First-principles data

Task: estimate the PBEsol result for a neutral In vacancy in Heusler LiAg2In in Fm-3m (32-atom cell).
Answer: density of states within about 0.4 eV of the Fermi energy 0.283 states/eV per atom

Task: estimate the PBE result for Si-site Ga (GaSi) (site 3 of 4) in SiO2 in C2, monoclinic (with 25% gallium).
Answer: theoretical largest Eg near the Fermi energy 5.057 eV and theoretical energy separation between the highest filled and lowest empty states 0.000 eV
In experiments on undoped SiO2 (quartz, P3121), the band gap is 9.0 eV (approximate).

Q: What does PBEsol give for Co-site Au (AuCo) (site 2 of 2) in Co4NiSi10 in P-1, triclinic (1/8 substitution)?
A: The density of states within about 0.4 eV of the Fermi energy is 0.244 states/eV per atom.

Task: estimate the TPSS result for the (0001) face of akimotoite (MgSiO3) in R-3, rhombohedral (9.1 Å thick).
Answer: electron affinity χ 0.89 eV

Task: estimate the PBEsol result for Ti-site In (InTi) in Mg2TiGeO6 in R3, rhombohedral (1/4 substitution).
Answer: M_tot per cell 0.998 μB and maximum site-projected spin moment 0.101 μB

Q: What does WC give for a (100) film of CoAl (slab thickness of about 8 Å, indexed in the ordered cell, Al atoms nearest the surface replaced with Si)?
A: The density of states within about 0.2 eV of the Fermi energy is 0.931 states/eV per atom, the spin polarization around the Fermi energy is -26.76 % and the maximum site-projected spin moment is 1.159 μB.

Task: estimate the PBEsol result for Pt6SiGe2 in P-6, hexagonal.
Answer: density of states within about 0.4 eV of the Fermi energy 0.219 states/eV per atom

Q: What does HSE06@PBE give for a sheet of BiSbTe3 in C2/m, monoclinic (2-layer slab)?
A: The theoretical electronic band gap is 0.72 eV.

Q: What does PBE give for ordered TlInI0.75Cl0.25Br in I4mm, tetragonal?
A: The D_calc is 5.861 g/cm3, the average nearest-neighbor distance ⟨dNN⟩ is 3.319 Å, the lattice parameter a is 8.256 Å, the cell length c is 16.73 Å, the avg. distance from Cl to its 14 NNs is 3.859 Å and the avg. distance from I to its 14 NNs is 3.877 Å.

Task: estimate the PBE result for CaCu2O2 in I41/amd.
Answer: effective mass of electrons 0.27 m_0

Q: What does PBE give for a (11-20)-oriented Li2FCl surface in P3m1, trigonal (10.7 Å thick)?
A: The ionisation energy is 7.31 eV.

Task: estimate the PBEsol result for MoSiC2 in R3m, rhombohedral.
Answer: density of states within about 0.2 eV of the Fermi energy 0.395 states/eV per atom and average Fermi velocity 3.076 10⁵ m/s

Q: What does PBE give for a (10-10)-oriented MnCoS2 surface in P-3m1, trigonal (11.3 Å thick) (remark: doubtful: it includes the strain energy of another functional's geometry)?
A: The surface energy per unit area is 0.57 J m⁻².

Task: estimate the PBE result for a (11-20)-oriented ordered PdSe0.5Te0.5 surface in P-6m2, hexagonal (6.1 Å thick).
Answer: surface energy per unit area 0.45 J m⁻²

Q: What does PBE give for a (001)-oriented B1 HfN surface (6.8 Å thick)?
A: The work function φ is 2.13 eV.
In the lab, HfN (Fm-3m) shows a work function of 3.7 eV.

Q: What does PBEsol give for Ga-site Ge (GeGa) (site 1 of 2) in ordered Ga0.75Al0.25As in P-4m2, tetragonal (+1% biaxial strain in the (001) plane, 1/12 doping)?
A: The substitutional energy is 1.18 eV.

Task: estimate the Stillinger-Weber (force field) result for CdHgZn2S4 in P3m1 (remark: without LO-TO splitting).
Answer: highest Γ-point phonon frequency 450 cm⁻¹

Task: estimate the PBEsol result for a (001) film of TiMo (~10 Å thick ({211} of the parent cubic lattice), outermost Ti replaced by Al).
Answer: work function φ 4.47 eV

Q: What does PBE give for ordered CdTe0.125Se0.75S0.125 in F-43m, cubic?
A: The V/N is 30.1 Å³/atom.

Q: What does rev-vdW-DF2 give for Ti2CN in R-3m, rhombohedral?
A: The density of states within about 0.4 eV of the Fermi energy is 0.326 states/eV per atom.

Task: estimate the LDA result for the (010) surface of C54 TiSi2 in Fddd (4.1 Å film).
Answer: surface energy per unit area 2.30 J m⁻²

Q: What does LDA give for In substituting for Cd (site 1 of 2) in Cd2TiSnO6 in R3 (1 in 8) (remark: doubtful: it includes the strain energy of another functional's geometry)?
A: The substitutional energy is -0.07 eV.

Q: What does r²SCAN give for the (110) surface of AlSb in F-43m (4.4 Å film)?
A: The theoretical lowest direct band-gap energy E_dir is 1.905 eV.
Experiment gives bulk AlSb (F-43m) a smallest direct gap of 2.22 eV.

Q: What does PBE give for the neutral N self-interstitial (N_i) in WC-type NbN (36-atom supercell, Nb-rich conditions)?
A: The E_form is 6.30 eV.

Task: estimate the PBE result for a (11-20)-oriented MnSb surface in P63/mmc, hexagonal (8.0 Å thick).
Answer: net magnetization 1.66 Bohr magnetons per atom

Task: estimate the r²SCAN result for ordered CdS0.5Se0.5 in R-3m, rhombohedral.
Answer: density of states within about 0.4 eV of the Fermi energy 0.168 states/eV per atom

Q: What does optB88-vdW give for a (001)-oriented scheelite-type ZrGeO4 surface (7.9 Å thick) (remark: doubtful: it includes the strain energy of another functional's geometry)?
A: The surface energy per unit area is 1.24 J m⁻².

Task: estimate the PBEsol result for NbSi3C4 in P3m1, trigonal.
Answer: lattice parameter a 3.142 Å and cell length c 10.57 Å

Task: estimate the MACE-MPA-0+D3(BJ) (machine-learned potential) result for Sn2S3Se in Cm.
Answer: V/N 23.0 Å³/atom

Q: What does PET-OMat-S+D3(BJ) (machine-learned potential) give for InGaAlSb3 in Pm, monoclinic?
A: The modulus of rigidity (Hill average) is 23.87 GPa, the polycrystalline Young's modulus (Hill) is 61.35 GPa, the highest zone-center phonon frequency of the computed cell is 310.6 cm⁻¹, the Poisson's ratio (Voigt–Reuss–Hill average) is 0.285, the empirically predicted hardness HV is 3.605 GPa and the longitudinal wave velocity of the polycrystalline aggregate is 3.919 km s⁻¹.

Task: estimate the PBEsol result for a (110)-oriented MnFeNi surface in Pmmm, orthorhombic (4.0 Å thick) (remark: doubtful).
Answer: average nearest-neighbor distance ⟨dNN⟩ 2.399 Å, z_max − z_min of the slab's atomic positions 2.340 Å and minimum atomic pair distance r_min 2.388 Å

Q: What does r²SCAN give for a sheet of WSSe in P-3m1 (2 layers)?
A: The theoretical lowest direct band-gap energy E_dir is 1.874 eV.
Experimentally, WSSe (alloy, P63/mmc) has an optical gap of 1.77 eV (1 layer, micro-photoluminescence peak).